Compound, Space group, Case, Theory, Remark, Result, experiment
platinum telluride PtTe, R3̄m, -, rSCAN, -, DOS within ~0.4 eV of E_F 0.443 states/eV per atom, -
HfSeS, P3m1, "sheet, 1 layer", PBE, -, theoretical band gap 0.78 eV, -
zinc aluminum gallium selenide ZnAlGaSe₄, I4̄, "In_Ga, on 1 of 5 sublattice sites", LDA, doubtful: it includes the strain energy of another functional's geometry, substitutional energy 0.23 eV, -
LiBiO3, R-3c, "(11-20) surface, 5.5 Å film", PBE, -, CBM depth below vacuum 6.55 eV, -
ferroelectric lithium niobate, R3c, -, HSE06@PBE, -, theoretical band gap 5.46 eV, band gap = 4.0 eV (trigonal)
Pt₃Au₂Cu intermetallic, C2/m, "(100) face, 17.3-Å-thick slab", BLYP, -, workfunction 4.91 eV, -
BiTeI (bismuth telluroiodide), P3m1, "2D sheet, 3 ML", revPBE+D3(BJ), doubtful, ionization potential (IP) 4.50 eV, -
ordered Sn₀.₂₅Si₀.₇₅, P2/m, "(100) face, H-terminated 22.8 Å slab", LDA, doubtful: it includes the strain energy of another functional's geometry, γ (relative to bulk and molecular H₂) 0.142 J/m², -
SiSe₂ (silicon diselenide), Ibam, -, PBE+D3(BJ), -, formation energy per atom -0.38 eV atom⁻¹, "formation enthalpy = -180 kJ/mol (298 K, thermochemical tables)"
ordered Bi₂S₁.₅Se₁.₅, Pm, "2D sheet, 1 layer thick", rVV10, -, CBM depth below vacuum 4.49 eV, -
cobalt nickel silicide CoNiSi₄, P4/mmm, "Mn_Co, on 1 of 4 sublattice sites", LDA, -, DOS within ~0.4 eV of E_F 0.301 states/eV per atom, -
SnSiGe2, I-42d, -, LDA, -, V/N 23.6 Å³ per atom, -